Ru2CuAl6 [C2/c] by AM05 => mean density of states in a window of roughly ±0.4 eV centred on E_F 0.473 states/eV per atom
NbTaGe [I4/mmm] by LDA => mean density of states in a window of roughly ±0.2 eV centred on E_F 0.573 states/eV per atom
Pb2Ca2SbBiSe [I4mm] by HSE12 => theoretical min. direct gap 0.999 eV
Ta2W2S7Te [P3m1] by revTPSS => mean density of states in a window of roughly ±0.4 eV centred on E_F 0.409 states/eV per atom
Cu2GeSe3 [Cc], [100]–[010] shear strain: +2.4% by HSE => theoretical energy band gap 0.50 eV; vs experiment: unstrained Cu2GeSe3 (Cc): band gap 0.81 eV (300 K, optical absorption edge)
BaSr2Ti3O9 [P4/mmm], biaxially strained by +2% in the (100) plane by GGA-PBEsol (remark: without LO-TO splitting) => ω_max(Γ) 705 cm-1
TiTa4Mn5 [P4/mmm] by GGA-PBEsol => elastic stiffness coefficient c33 463.1 GPa, elastic stiffness coefficient c44 77.49 GPa, Poisson's ratio (Hill) 0.310, isotropic aggregate V_P 5.500 km/s, polycrystalline transverse sound velocity 2.885 km/s, Debye temperature from elastic constants 402.0 K
C6H16Cu2N2O12 [P-1], 1.5 GPa by HSE06+D3(BJ) => theoretical energy band gap 0.71 eV
Nb4Co3Ni3Cu2 [Pm], biaxially strained by +0.8% in the (001) plane by PET-MAD-S 1.6 (machine-learned potential) => E_strain 1.673 meV per atom, average in-plane stress (tensile positive) 2.658 GPa
Zn2AlNSe2 [Cmc2_1] by SevenNet-0+D3(BJ) (machine-learned potential) (remark: without LO-TO splitting) => ω_max(Γ) 669 cm-1
C3H5N3O8 [Cmc2_1] by vdW-DF3-opt2 (remark: doubtful) => electron effective mass m* 6.45 m0
Pd4Mg3Al [P4/mmm], P4/mmm order with 33% unlike pairs by r²SCAN (remark: doubtful) => total energy with respect to the Im-3m-ordered phase -4.380 meV per atom
CuZnHgBS4 [I-4] by PET-OMAD-S (machine-learned potential) => elastic stiffness coefficient c44 44.71 GPa, Poisson's ratio (Hill) 0.322, isotropic aggregate V_P 4.899 km/s, polycrystalline transverse sound velocity 2.510 km/s, Debye temperature from elastic constants 322.9 K
CuAs2O4 [P4_2/mbc], (110) plane strained biaxially by +1.5%, remaining dimensions unchanged by PET-OMat-S+D3(BJ) (machine-learned potential) => E_strain 2.158 meV per atom, average in-plane stress (tensile positive) 1.466 GPa
BeZn3Te3S [R3m] by HSE (remark: doubtful: it includes the strain energy of another functional's geometry) => formation energy from the elements -0.63 eV/atom
RhAsS [Pmn21] by evGW0@r²SCAN => strong-absorption onset (α = 10 μm⁻¹) 1.996 eV, reflectivity at 589 nm 46.64 %, index of refraction n for 589 nm light 5.185, optical constant k at λ = 589 nm 0.784, index of refraction n for 193 nm light 1.620, optical constant k at λ = 193 nm 2.457
Cd2Mn2SSe3 [P1] by TPSS => electron effective mass m* 0.20 m0
Ru4NiSi5 [C2/m] by SevenNet-l3i5 (machine-learned potential) => bulk modulus 286 GPa
LiZrCoPb [F-43m] by r²SCAN => mean atomic volume 16.0 Å^3/atom
La6GeTe3S2 [C2/m], +2.4% uniaxial strain along [010], other dimensions held by EV93 => mean density of states in a window of roughly ±0.4 eV centred on E_F 0.528 states/eV per atom
Ce2Ni4InSi3 [P-4m2] by r²SCAN => mean atomic volume 16.2 Å^3/atom
TiPt2Al [P4/mmm] by rev-vdW-DF2 => frequency of the lowest Γ-point optical mode (negative values denote imaginary frequencies) 77.81 cm-1
SrGeBr6 [R-3m] by HSE (remark: doubtful: it relaxed to a cell whose proportions differ from the given one's by over 8%) => theoretical min. direct gap 2.150 eV, elastic stiffness coefficient c11 1.47 GPa, elastic stiffness coefficient c12 0.53 GPa, elastic stiffness coefficient c13 1.87 GPa, elastic stiffness coefficient c33 41.91 GPa, elastic stiffness coefficient c44 1.14 GPa
titanite-type CaGe2O5 [C2/c], 12 GPa by r²SCAN => strong-absorption onset (α = 10 μm⁻¹) 5.560 eV, reflectivity at 589 nm 9.604 %, index of refraction n for 589 nm light 1.898, optical constant k at λ = 589 nm 0.000, index of refraction n for 193 nm light 2.221, optical constant k at λ = 193 nm 0.283
TiMnFePt [F-43m] by rVV10 => mean atomic volume 14.2 Å^3/atom
CCl3F3Ge [C2/m] by HSEsol => theoretical min. direct gap 6.361 eV
MnS2 [P6_3mc], biaxially strained by -1.2% in the (0001) plane by HSE => net magnetic moment μ 1.00 μB/atom
Co2CuAl3 [P4/mmm], biaxially strained by -0.75% in the (100) plane by BEEF-vdW => mean atomic volume 12.1 Å^3/atom
MnC2N2S2 [C2/m], up-up-down magnetic order by MGGAC => net magnetic moment μ 0.24 μB/atom
Al5As4Bi [I-4] by GGA-PBEsol (remark: without LO-TO splitting) => ω_max(Γ) 346 cm-1
KBa2BiO5 [Immm], biaxially strained by -1.5% in the (010) plane by GGA-PBEsol (remark: doubtful) => harmonic mean of the directional hole effective masses 1.741 m0
Hf4Ru3Zn [P4/mmm] by SevenNet-l3i5 (machine-learned potential) (remark: without LO-TO splitting) => ω_max(Γ) 180 cm-1